DFT results

Within evGW0@r2SCAN, Na2Se5 (space group C2/m) (+1.5% [001]/[010] shear strain) is found to have an optical absorption threshold at 10 per micron of 2.134 eV, a reflectance at 589 nm of 35.36 %, a n at 589 nm of 3.883, an extinction coefficient κ (λ = 589 nm) of 0.430, a n at 193 nm of 1.469 and an extinction coefficient κ (λ = 193 nm) of 1.480. In the lab, GaAgS2 (I-42d) shows a refractive index of 2.4 (chalcopyrite). Within r²SCAN, chalcopyrite GaAgS2 (space group I-42d) is found to have an optical absorption threshold at 10 per micron of 2.958 eV, a reflectance at 589 nm of 22.22 %, a n at 589 nm of 2.775, an extinction coefficient κ (λ = 589 nm) of 0.142, a n at 193 nm of 2.584 and an extinction coefficient κ (λ = 193 nm) of 1.562. Within HSE, BiAlZn2O6 (space group R3) is found to have an optical absorption threshold at 10 per micron of 3.095 eV, a reflectance at 589 nm of 17.31 %, a n at 589 nm of 2.425, an extinction coefficient κ (λ = 589 nm) of 0.005, a n at 193 nm of 2.101 and an extinction coefficient κ (λ = 193 nm) of 0.356. Pb2Mg2S2TeSe (space group Pm) was studied in HSE, where its optical absorption threshold at 10 per micron equals 2.702 eV, its reflectance at 589 nm equals 22.78 %, its n at 589 nm equals 2.826, its n at 193 nm equals 1.766 and its extinction coefficient κ (λ = 193 nm) equals 1.632. Tl2PtF6 (space group P-3m1) (+3% [1-100] uniaxial strain, lateral dimensions fixed) was studied in HSE, where its optical absorption threshold at 10 per micron equals 4.172 eV, its reflectance at 589 nm equals 9.127 %, its n at 589 nm equals 1.866, its extinction coefficient κ (λ = 589 nm) equals 0.000, its n at 193 nm equals 2.159 and its extinction coefficient κ (λ = 193 nm) equals 0.067. Experiment gives Ge3N4 (Fd-3m) a refractive index of 2.4 (Brillouin scattering combined with laser ultrasonics). Within mBJ, spinel Ge3N4 is found to have an optical absorption threshold at 10 per micron of 5.172 eV, a reflectance at 589 nm of 16.01 %, a n at 589 nm of 2.334, an extinction coefficient κ (λ = 589 nm) of 0.000, a n at 193 nm of 2.966 and an extinction coefficient κ (λ = 193 nm) of 0.597. Within GW (G0W0 from r2SCAN), ordered ZnSe0.2Te0.8 (space group I-4) is found to have an optical absorption threshold at 10 per micron of 3.457 eV, a reflectance at 589 nm of 23.39 %, a n at 589 nm of 2.873, an extinction coefficient κ (λ = 589 nm) of 0.000, a n at 193 nm of 1.844 and an extinction coefficient κ (λ = 193 nm) of 2.368. Within OFR2, C3H3BrO2 (space group Cmc21) (at 3 GPa) is found to have an optical absorption threshold at 10 per micron of 2.892 eV, a reflectance at 589 nm of 14.03 %, a n at 589 nm of 2.198, an extinction coefficient κ (λ = 589 nm) of 0.000, a n at 193 nm of 1.522 and an extinction coefficient κ (λ = 193 nm) of 0.531. MnBeSe2 (space group I-42d) was studied in HSE, where its optical absorption threshold at 10 per micron equals 3.717 eV, its reflectance at 589 nm equals 18.47 %, its n at 589 nm equals 2.507, its extinction coefficient κ (λ = 589 nm) equals 0.000, its n at 193 nm equals 2.427 and its extinction coefficient κ (λ = 193 nm) equals 1.234. Within r²SCAN, InCs2H4F (space group P4/mmm) is found to have an optical absorption threshold at 10 per micron of 4.313 eV, a reflectance at 589 nm of 7.746 %, a n at 589 nm of 1.771, an extinction coefficient κ (λ = 589 nm) of 0.005, a n at 193 nm of 1.688 and an extinction coefficient κ (λ = 193 nm) of 0.817. Pb4SSe2Te (space group Fmmm) was studied in r²SCAN, where its optical absorption threshold at 10 per micron equals 1.661 eV, its reflectance at 589 nm equals 53.37 %, its n at 589 nm equals 5.756, its n at 193 nm equals 0.856 and its extinction coefficient κ (λ = 193 nm) equals 1.325. ZrBi2Ag2O4Se2 (space group I4/mmm) (-0.75% (001) biaxial strain) was studied in r²SCAN, where its optical absorption threshold at 10 per micron equals 1.758 eV, its reflectance at 589 nm equals 32.49 %, its n at 589 nm equals 3.400, its n at 193 nm equals 1.907 and its extinction coefficient κ (λ = 193 nm) equals 1.827. Within SCAN, K2Li4SbAs (space group Pmm2) is found to have an optical absorption threshold at 10 per micron of 2.471 eV, a reflectance at 589 nm of 25.06 %, a n at 589 nm of 2.998, an extinction coefficient κ (λ = 589 nm) of 0.140, a n at 193 nm of 0.917 and an extinction coefficient κ (λ = 193 nm) of 1.509. Within LAK, BiIn2LaSe4 (space group P2/m) (+2.4% (010) biaxial strain) is found to have an optical absorption threshold at 10 per micron of 2.046 eV, a reflectance at 589 nm of 38.17 %, a n at 193 nm of 0.702 and an extinction coefficient κ (λ = 193 nm) of 1.570. As measured, unstrained SeO2 (P42/mbc) has a refractive index of 1.76 (at 589 nm). alpha-SeO2 (uniaxial strain ∥ [100]: -1.2%) was studied in HSE06+D3(BJ), where its optical absorption threshold at 10 per micron equals 5.438 eV, its reflectance at 589 nm equals 11.37 %, its n at 589 nm equals 2.018, its extinction coefficient κ (λ = 589 nm) equals 0.000, its n at 193 nm equals 2.773 and its extinction coefficient κ (λ = 193 nm) equals 1.176. Within r²SCAN, WMg2O5 (space group Cmcm) is found to have an optical absorption threshold at 10 per micron of 3.906 eV, a reflectance at 589 nm of 13.79 %, a n at 589 nm of 2.182, an extinction coefficient κ (λ = 589 nm) of 0.000, a n at 193 nm of 1.447 and an extinction coefficient κ (λ = 193 nm) of 0.794.